Benchmark for θ-TaN

### Lattice constant c
| source | value | notes |
|---|---|---|
| DFT (r2SCAN) | 2.885 Å | calculated |
| DFT (PBEsol) | 2.871 Å | calculated |
| DFT (PBE) | 2.898 Å | calculated |
| experiment | 2.89 Å | single crystal, single-crystal XRD |
| experiment | 2.88 Å | WC type, prepared at high pressure |

### Volume
| source | value | notes |
|---|---|---|
| revPBE | 11.01 Å³/atom | calculated |
| SOGGA | 10.59 Å³/atom | calculated |
| RPBE+SOC | 11.11 Å³/atom | calculated |
| DFT (r2SCAN) | 10.77 Å³/atom | calculated |
| DFT-LDA | 10.4 Å³/atom | calculated |
| MACE-MPA-0 (machine-learned potential) | 10.86 Å³/atom | calculated |
| DFT (PBE) | 10.93 Å³/atom | calculated |
| DFT (PBEsol) | 10.63 Å³/atom | calculated |
| TM | 10.78 Å³/atom | calculated |
| hybrid DFT (HSE06) | 10.67 Å³/atom | calculated |
| WC | 10.69 Å³/atom | calculated |
| rev-vdW-DF2 | 10.75 Å³/atom | calculated |
| SevenNet-l3i5 (machine-learned potential) | 10.96 Å³/atom | calculated |
| optB88-vdW | 10.96 Å³/atom | calculated |
| experiment | 10.78 Å³/atom | diffraction |

### Lattice thermal conductivity at 300 K
| source | value | notes |
|---|---|---|
| DFT (r2SCAN) | 990 W/(m K) | calculated |
| experiment | 1105 W/(m K) | thermal conductivity, along a, the total, of which electrons carry little, at room temperature, by time-domain thermoreflectance, on a single crystal |

### Bulk modulus
| source | value | notes |
|---|---|---|
| DFT (PBEsol) | 364.7 GPa | calculated |
| DFT (PBE) | 338.2 GPa | calculated |
| PET-MAD-S 1.6 (machine-learned potential) | 259.1 GPa | calculated |
| PET-OMAD-S (machine-learned potential) | 314.7 GPa | calculated |
| DFT (r2SCAN) | 361 GPa | calculated |
| AM05 | 365.6 GPa | calculated |
| MACE-MPA-0 (machine-learned potential) | 404.2 GPa | calculated |
| CHGNet 0.3.0 (machine-learned potential) | 322.4 GPa | calculated |
| DFT-LDA | 389.4 GPa | calculated |
| hybrid DFT (HSE06) | 373.5 GPa | calculated |
| PET-OMat-S (machine-learned potential) | 340.7 GPa | calculated |
| experiment | 351 GPa | powder, in situ high-pressure X-ray diffraction |
| experiment | 369 GPa | powder, synchrotron XRD in a diamond anvil cell to 41 GPa |

### Lattice constant a
| source | value | notes |
|---|---|---|
| DFT (r2SCAN) | 2.936 Å | calculated |
| DFT (PBE) | 2.95 Å | calculated |
| DFT (PBEsol) | 2.924 Å | calculated |
| experiment | 2.936 Å | B_h |
| experiment | 2.94 Å | single crystal, single-crystal XRD |
| experiment | 2.934 Å | powder XRD refinement |